Calculated properties

Crystal	Symmetry	lab value	Functional	Remark	Volume per atom [Å³ per atom]
cubic LiAlC	F-43m	-	rev-vdW-DF2	-	9.9
spinel cadmium gallium oxide	Fd-3m	-	DFT-PBEsol	-	11.5
tetragonal Al2AsP	P-4m2	-	GFN1-xTB (tight binding)	-	21.4
triclinic Pt3AuAg	P-1	-	DFT-PBEsol	-	15.7
α-cristobalite silicon(IV) oxide	P4_12_12	volume 14.40 Å³/atom (338 K, diffraction)	DFT (r2SCAN)	-	14.3
orthorhombic germanium(II) sulfide	-	volume 20.54 Å³/atom (diffraction)	rev-vdW-DF2	-	20.9
rhombohedral Hg5Se2Te3	R3m	-	DFT-PBE	-	34.3
monoclinic Si5Ge3	Cm	-	DFT (r2SCAN)	-	21.9
tetragonal HfZrSi2O8	I-4	-	MACE-MPA-0 (machine-learned potential)	-	10.1
tetragonal BaFe2S4	I4/m	-	DFT (LDA)	-	18.6
wurtzite ZnS	P63mc	volume 19.81 Å³/atom (diffraction)	DFT-PBEsol	-	19.2
BaSrTi2O6	R3m	-	SevenNet-0+D3(BJ) (machine-learned potential)	-	12.6
aurostibite (gold diantimonide)	-	volume 24.60 Å³/atom (diffraction)	DFT-PBE	-	26.0
L10 PdPt	-	-	PET-OMAD-S (machine-learned potential)	-	14.7
tetragonal LiCuH2	I-42d	-	PET-OMat-S (machine-learned potential)	-	8.5
cubic Fe (elemental iron)	Fm-3m	volume 11.58 Å³/atom (diffraction)	DFT-PBEsol	doubtful	9.9
rhombohedral Cd5SSe2Te2	R3m	-	PET-MAD-S 1.6 (machine-learned potential)	-	30.5
monoclinic Pt4Ni3PdSi8	Pm	-	RPBE	-	14.5
rhombohedral GeBi2Te4	R-3m	volume 29.61 Å³/atom (diffraction)	DFT (LDA)	-	31.1
wurtzite aluminum monophosphide	P6_3mc	-	DFT (LDA)	-	20.2
hexagonal In2TeSe	P6_3mc	-	r2SCAN+D3(BJ)	-	32.8
Ba2SnTiO6	Fm-3m	-	RPBE	-	14.2
hexagonal WMo3N4	P-6m2	-	DFT-PBEsol	-	9.9
monoclinic YInSi2O7	C2	-	SevenNet-l3i5 (machine-learned potential)	-	12.9
tetragonal HfZr3O8	P-4m2	-	LDA+U	-	10.8
α-beryllium dichloride	-	volume 22.58 Å³/atom (diffraction)	PET-OMAD-S+D3(BJ) (machine-learned potential)	-	20.7
monoclinic Bi4Se3S2Te	Cm	-	PBE+D3	-	29.1
3R-niobium(IV) sulfide	-	-	rev-vdW-DF2	-	19.3
AuCu2AsS4	P-42m	-	PET-OMat-S (machine-learned potential)	-	20.0
2H-indium monoarsenide	-	InAs (F-43m): volume 27.79 Å³/atom (diffraction)	DFT-PBEsol	-	28.2
monoclinic AlGaBN3	Pm	-	DFT-PBEsol	-	9.1
SrPd2As2	P4/nmm	-	PET-OMAD-S (machine-learned potential)	-	19.6